Cl₃Lu (Cmcm) was studied in r²SCAN+rVV10, where its density ρ equals 5.11 g/cm^3, its formation energy ΔEcp relative to the most competing phases equals 21 meV/atom and its cohesive energy per atom equals 4.73 eV/atom. Experimentally, Cl3Lu (C2/m) has a density of 3.98 g/cm³ (given as specific gravity).
Within r²SCAN+rVV10, AsF₆In₂Rb (F4̄3m) is found to have a theoretical bandgap of 1.14 eV.
Within DFT (r2SCAN), C₂Na₂O₆Zn (R3̄) is found to have a formation energy of -1.74 eV/atom.
BiBrS (P3m1) was studied in hybrid DFT (HSE06), where its theoretical direct gap Eg^dir equals 2.35 eV. In experiments on BiBrS (Pnma), the smallest direct gap is 2.03 eV (film, photothermal deflection spectroscopy).
S₂SbTl (C2/c) was studied in r²SCAN+rVV10, where its hole effective mass in the heaviest direction equals 1.17 m0, its VB1–VB2 splitting at the VBM equals 0.20 eV, its smallest splitting between the lowest and next conduction bands near the conduction band minimum equals 0.36 eV, its smallest energy separation to the next band among states near the valence band maximum equals 0.00 eV and its heavier-carrier mean m* equals 0.58 m0.
Within DD-r²SCANH with spin-orbit coupling, Br₃Cu₂Li (Imm2) is found to have a DD-r²SCANH direct–fundamental gap difference Eg,dir − Eg of 0.00 eV.
Within r²SCAN+rVV10, NbVS6 (P-1) is found to have a me* of 0.69 m0.
GeI₂La₂ (R3̄m) (temperature: 300) was studied in Boltzmann equation in PET-MAD, on a structure that the potential relaxed and DFT didn't, where its average lattice thermal conductivity at room temperature from the Boltzmann transport equation with a machine-learned potential equals 3.10 W m-1 K-1, its κL along the highest-κL direction (BTE, MLIP, 300 K) equals 4.50 W m-1 K-1, its κL along the lowest-κ direction at room temperature (MLIP, BTE) equals 0.30 W m-1 K-1, its κL anisotropy (max/min) at room temperature from the phonon BTE with an ML potential equals 14.88, its average lattice thermal conductivity without isotope scattering at room temperature from the Boltzmann transport equation with a machine-learned interatomic potential equals 3.11 W m-1 K-1 and its average phonon linewidth as a percentage of frequency at room temperature from a BTE calculation with a machine learning potential (MLP) equals 1.3 %.